Computed values

Tb$_5$Ni$_2$In intermetallic [P2$_1$2$_1$2$_1$] was studied in DFT-r2SCAN, where its mass per unit volume equals 8.63 g/cm^3, its formation energy ΔE$_{cp}$ relative to the most competing phases equals 74 meV/atom and its Fermi-level density of states equals 0.77 per eV per atom.
Within DD-r2SCANH, tetragonal lithium metaborate is found to have a computed energy gap of 11.43 eV. In the lab, LiBO2 (P21/c) shows an optical gap of 7.56 eV (vacuum-UV transmission cutoff).
Within DFT-r2SCAN, Rh3SnB [Pm-3m] is found to have a mass per unit volume of 10.47 g/cm^3, a cohesive energy E$_c$ of 5.55 eV per atom and a Fermi-level density of states of 0.30 per eV per atom.
Within DFT-PBE, the (211) surface of BaSrPt intermetallic [F-43m] is found to have a γ$_{surf}$ of 0.46 J/m².
Within DFT-PBE, LaScAg$_2$ intermetallic [Fm-3m] is found to have an E$_f$ of -0.21 eV per atom.
Within DFT-PBEsol, BaPaRhIr intermetallic [Pmmn] (compare: elements) is found to have a V$_0$ (PBEsol) of 24.88 Å3/atom and a PBEsol formation enthalpy ΔH$_f$ at 0 K of -0.553 eV per atom.
the zirconium indium nitride Zr$_2$InN [P6$_3$/mmc] was studied in DFT-r2SCAN, where its mean atomic volume equals 17.5 Å3/atom.
Within DFT-PBEsol, ⅔ P + ⅓ CF3 on Si(111) at +3% strain (remark: counted from the hydrogen-terminated face) is found to have a change in surface stress (Δf) of 2.97 N/m.
The (0001) surface of cesium carbide Cs$_5$C$_8$ [R-3m] (a different cut) was studied in r2SCAN+rVV10, where its γ$_{surf}$ equals 0.12 J/m².
CrIBr$_2$ [C2/m] was studied in r2SCAN+rVV10, where its E$_f$ equals -0.93 eV per atom. As measured, CrIBr2 (phase not stated) has a formation enthalpy of -79 kcal/mol (298 K).
the rubidium lithium oxide RbLiO [Pnma] was studied in DFT-r2SCAN, where its mean atomic volume equals 16.9 Å3/atom. Experiment gives RbLiO (Pnma) a volume of 17.11 Å³/atom (diffraction).
thorium tritelluride [Cmcm] was studied in rev-vdW-DF2, where its total magnetic moment per atom equals 0.00 Bohr magnetons per atom.
Within DFT-PBE, the cesium scandium aluminum telluride CsSc$_5$AlTe$_2$ [P4/mmm] is found to have a maximum on-site magnetic moment of 0.32 μ_B, a magnetic polarization J of 0.09 T, a modulus of the electron spin polarization P(E$_F$) of 42 % and an energy of the lowest non-ferromagnetic order relative to the ferromagnetic state of 0.0 meV per magnetic atom.
Within r2SCAN+rVV10, the (100) surface of cesium palladium platinum sulfide Cs$_2$PdPt$_2$S$_4$ [Cmcm] is found to have a γ$_{surf}$ of 0.17 J/m².
Nb4AlSn2Si [I4/mcm] was studied in DFT-r2SCAN, where its mass per unit volume equals 7.73 g/cm^3, its cohesive energy E$_c$ equals 5.34 eV per atom and its Fermi-level density of states equals 0.517 per eV per atom.
Within DFT-r2SCAN, LaCoSi2 [Cmcm] (remark: the magnetic order is undecided) is found to have a maximum on-site magnetic moment of 0.51 μ_B, a magnetic polarization J of 0.00 T, a modulus of the electron spin polarization P(E$_F$) of 0.0 % and an energy of the lowest non-ferromagnetic order relative to the ferromagnetic state of -2 meV per magnetic atom.
Within HSE with 25% exact exchange (33% in cubic BN), 10^19.1 cm⁻³ Be-doped BAs from growth at 900 °C and anion share 0.5 (remark: an upper limit) is found to have a decimal logarithm of the compensation charge density in cm⁻³ of 12.
Br|Si2|CH3 at −1% strain with 19×10¹² electrons per cm² was studied in DFT-r2SCAN, where its Stark shift ΔE$_g$ equals 23 meV and its t$_{CET}$ equals 1.40 nm.
FeNiP [P-62m] was studied in DFT-r2SCAN, where its total magnetic moment per atom equals 0.00 Bohr magnetons per atom.
Within our DFT code (PBE), TiC on 1.8 nm HfO2 and 0.7 nm SiO2, oxygen plane with 2 C and 1 vacant is found to have a threshold voltage (Vt) of 0.111 V, a WF_eff of 4.32 eV and a work per unit area to separate the interface into two free surfaces of 5.74 J/m².
NV⁻ in diamond with back Si at (+2, −2, 0)% strain, 2.4% ¹³C and 4.7% ²⁹Si was studied in VASP (PBE) and PyCCE, where its A$_{iso}$(¹³C, C1) equals 93.1 MHz, its nuclear-spin quantum memories per color center equals 0.727, its free-induction decay time T$_2$* equals 1.27 µs and its T$_2$,echo equals 0.417 ms.
the samarium orthoaluminate perovskite(112) surface was studied in DFT-r2SCAN (remark: 4f levels left out), where its ionization potential (IP) equals 6.68 eV.
Within our DFT code (PBEsol), HfO2: polar orthorhombic HfO2 with 1 Al and 3 H added, and 1 Hf removed, structure 0de406 is found to have a total energy change from the initial state of -0.30 eV.
Within HSE06+D3, sodium hexachloropalladate [R-3] is found to have a total magnetic moment per atom of 0.00 Bohr magnetons per atom.